Simulation summary

crystal & symmetry & case & observed & theory & calculated minimum direct band gap [eV] \\
\hline
(11$\bar{2}$0)-oriented Pb$_2$SSe surface & R$\bar{3}$m & t$_{film}$ = 8.6 Å & bulk PbS0.5Se0.5 (alloy, Fm-3m): band gap 0.33 eV (300 K) & HSE06@PBE & 1.885 \\